Computed values

ordered RuSi0.5Ge0.5 (#225), superlattice, 1/1 stacking by DFT-PBEsol -> electronic density of states near the Fermi level (within about 0.4 eV) 0.189 states/eV per atom
GaAlFe2Cr4 (#59), superlattice, 2/2 stacking by DFT-PBEsol -> mean atomic volume 11.3 Å^3/atom
Al2K2SeS3 (#8) by PET-OMAD-S+D3(BJ) (machine-learned potential) -> Debye temperature ΘD from the average sound velocity 424.0 K
GaMnZrC (#187) by PET-OMat-S (machine-learned potential) -> mean atomic volume 14.0 Å^3/atom
Nb2PN (#194) by PET-OMat-S (machine-learned potential) -> mean atomic volume 13.6 Å^3/atom
δ-AuSn (P63/mmc) by PET-OMAD-S (machine-learned potential) -> mean atomic volume 22.5 Å^3/atom; vs observed: volume = 22.35 Å³/atom (diffraction)
RuV5 (#65) by MS-PBEl -> calculated E_gap 0.00 eV
CuInRbKCl6 (#166), superlattice, 2/2 stacking by DFT-PBEsol -> electronic density of states near the Fermi level (within about 0.4 eV) 0.222 states/eV per atom